{"compound": "monoclinic ordered BeSiP0.5Sb1.5", "space_group": "C2", "system": "at the lattice parameters of Be2Si2PAs3", "method": "HSE06", "calculated lowest direct band-gap energy E_dir [eV]": 0.801}
{"compound": "monoclinic ordered Zn0.25Cd0.75Te0.75S0.25", "space_group": "Cm", "method": "HSE06", "calculated lowest direct band-gap energy E_dir [eV]": 1.597}
{"compound": "chalcopyrite silver aluminum diselenide", "space_group": "I-42d", "system": "ε = +2% along [100], all other strain components zero", "method": "DD-RSH-CAM", "calculated lowest direct band-gap energy E_dir [eV]": 2.756, "expt.": "unstrained AgAlSe2 (I-42d): band gap 2.7 eV (powder, diffuse reflectance)"}
{"compound": "cubic Hf3SiO8", "space_group": "P-43m", "method": "HSE06", "calculated lowest direct band-gap energy E_dir [eV]": 6.091}
{"compound": "orthorhombic Y2WN4", "space_group": "Fddd", "method": "evGW@r²SCAN", "calculated lowest direct band-gap energy E_dir [eV]": 2.260}
{"compound": "hexagonal SnZnO2", "space_group": "P63mc", "method": "evGW@r²SCAN", "calculated lowest direct band-gap energy E_dir [eV]": 2.065}
{"compound": "cubic Li3N (trilithium nitride)", "space_group": "Pm-3m", "system": "uniaxial strain ∥ [001]: +1.5%", "method": "PBEsol", "calculated lowest direct band-gap energy E_dir [eV]": 1.617}
{"compound": "AgYTe2", "space_group": "R3m", "method": "LDA", "calculated lowest direct band-gap energy E_dir [eV]": 0.614}
{"compound": "tetragonal Ba3Ti2S7", "space_group": "I4/mmm", "system": "at the lattice parameters of Ba3Hf2S7", "method": "r²SCAN", "calculated lowest direct band-gap energy E_dir [eV]": 0.460}
{"compound": "Mg3BN3", "space_group": "P63/mmc", "system": "+1.5% biaxial strain in the (0001) plane", "method": "HSE06", "calculated lowest direct band-gap energy E_dir [eV]": 2.415, "elastic strain energy [meV atom⁻¹]": 3.761, "⟨σ_∥⟩ (tension positive) [GPa]": 3.150}
{"compound": "rhombohedral SnS2 (tin(IV) sulfide)", "space_group": "R-3m", "method": "rVV10", "calculated lowest direct band-gap energy E_dir [eV]": 0.907, "expt.": "SnS2 (P-3m1): smallest direct gap 2.88 eV (optical measurement)"}
{"compound": "stannite AZTS", "system": "biaxial ε_∥ = +1.5%, (001) plane", "method": "HSE06", "calculated lowest direct band-gap energy E_dir [eV]": 1.349, "elastic strain energy [meV atom⁻¹]": 1.970, "⟨σ_∥⟩ (tension positive) [GPa]": 0.894}
{"compound": "monoclinic Rb2BiSbO4", "space_group": "C2", "system": "uniaxial strain ∥ [100]: +1.5%", "method": "RS-DDH+SOC", "calculated lowest direct band-gap energy E_dir [eV]": 3.806}
{"compound": "orthorhombic ZnGeO3 (zinc metagermanate)", "space_group": "Amm2", "system": "uniaxial strain ∥ [010]: +1.6%", "method": "r²SCANh", "calculated lowest direct band-gap energy E_dir [eV]": 3.005}
{"compound": "trigonal ordered BeCd0.5Zn0.5Se2", "space_group": "P3m1", "method": "HSE06", "calculated lowest direct band-gap energy E_dir [eV]": 2.297, "hole eff. mass (directional harmonic avg.) [m_0]": 0.458}
{"compound": "monoclinic ordered SrZr0.5Ti0.5O3", "space_group": "C2/m", "method": "revPBE0", "calculated lowest direct band-gap energy E_dir [eV]": 5.001}
{"compound": "monoclinic AlGaTe3", "space_group": "Cc", "system": "biaxial ε_∥ = -1%, (100) plane", "method": "HSE06", "calculated lowest direct band-gap energy E_dir [eV]": 1.453, "elastic strain energy [meV atom⁻¹]": 1.171, "⟨σ_∥⟩ (tension positive) [GPa]": -0.597}
{"compound": "rhombohedral MgSiN2 (magnesium silicon nitride)", "space_group": "R-3m", "system": "at the lattice parameters of MgCN2", "method": "r²SCAN", "calculated lowest direct band-gap energy E_dir [eV]": 0.757, "expt.": "MgSiN2 (Pna21): smallest direct gap 6.35 eV (film, optical transmittance)"}
{"compound": "orthorhombic ordered Sc0.5Al0.5N", "space_group": "Pmmn", "system": "uniaxial strain ∥ [100]: +3%", "method": "rSCAN", "calculated lowest direct band-gap energy E_dir [eV]": 1.311}
{"compound": "stannite Ag2ZnSnTe4", "method": "HSE06", "calculated lowest direct band-gap energy E_dir [eV]": 0.398, "hole eff. mass (directional harmonic avg.) [m_0]": 0.140}
{"compound": "B2PAs", "space_group": "I-42d", "system": "-0.8% biaxial strain in the (100) plane", "method": "PBE0-1/3", "calculated lowest direct band-gap energy E_dir [eV]": 3.091}
{"compound": "monoclinic BiSO3F", "space_group": "P21/m", "method": "HSE06", "calculated lowest direct band-gap energy E_dir [eV]": 4.609, "polycrystalline shear modulus in the Voigt-Reuss-Hill approximation [GPa]": 11.04, "E_Hill [GPa]": 30.33, "isotropic Poisson ratio (VRH)": 0.374, "aggregate compressional wave velocity V_P [km s⁻¹]": 3.367, "isotropic aggregate V_S [km s⁻¹]": 1.512}
{"compound": "trigonal MgGa2SnO6", "space_group": "P-3m1", "method": "HSE06+D3(BJ)", "calculated lowest direct band-gap energy E_dir [eV]": 2.044}
{"compound": "monoclinic ordered YInSe2.5S0.5", "space_group": "Cm", "method": "optB88-vdW", "calculated lowest direct band-gap energy E_dir [eV]": 0.388}